Calculated properties

Task: estimate the LDA result for fcc aluminium (-0.8% (111) biaxial strain).
Answer: N(E) within ~0.2 eV of EF 0.383 states/eV per atom, Fermi-surface average of vF 15.01 10⁵ m/s, free-carrier plasma energy averaged over all directions 12.53 eV, unscreened plasma energy in the basal plane 12.43 eV, c-axis Drude plasma frequency 12.71 eV and orientationally averaged ρλ figure of merit 4.965 10⁻¹⁶ Ω m²
As measured, unstrained Al (Fm-3m) has a plasma energy of 14.76 eV (Drude parameter), a plasma energy of 14.98 eV, a plasma energy of 12.3 eV (Drude fit to optical data) and a product of resistivity and mean free path of 7.6 10⁻¹⁶ Ω m² (single crystal, by Fuchs' model, residual resistivity against thickness).

Q: What does PBEsol give for GaBPSb (space group P3m1) (at 1.5 GPa)?
A: The relative volume change is -1.570 %.